Lu3FeO6 (Cmc21) was studied in LAK, where its highest spin moment of any atom equals 3.974 μB.
Within LDA, Mn3ZnSeTe3 (P3m1) (on the lattice of Cd3ZnSeTe3) is found to have a highest spin moment of any atom of 4.316 μB.
TbNaO2 (R-3m) was studied in rMS-RPBEl, where its highest spin moment of any atom equals 5.810 μB.
NaMnO2 (P2/c) was studied in HLE17, where its highest spin moment of any atom equals 3.801 μB. Experiment gives NaMnO2 (C2/m) an ordered moment of 2.92 μB (for Mn, neutron powder diffraction).